TlCuZrSe3 (Cmcm): theory against experiment

Lattice thermal conductivity at 300 K
- calculated, r2SCAN meta-GGA: 1.1 W/(m K)
- calculated, Boltzmann equation in r2SCAN: 1.04 W/(m K)
- calculated, Boltzmann equation in r2SCAN+rVV10: 1.32 W/(m K)
- calculated, Boltzmann equation in the hybrid HSE06, by the Boltzmann equation in HSE06: 0.91 W/(m K)
- expt.: 0.88 W/(m K) (thermal conductivity, 295 K)
- expt.: 1.15 W/(m K) (thermal conductivity, 295 K)